Simulation summary

* ordered Ba0.75Sr0.25Se0.25Te0.75 (space group Amm2): HSE06 volume 40.4 Å^3/atom
* ZrMn6Ge6 (space group P6/mmm): r2SCAN mean density of states in a window of roughly ±0.4 eV centred on E_F 0.365 states/eV per atom, spin polarization near E_F 0.68 %, maximum spin magnetic moment on a single atom 2.492 Bohr magnetons [lab value: ordered moment = 2.06 μB (for Mn, 300 K, neutron powder diffraction)]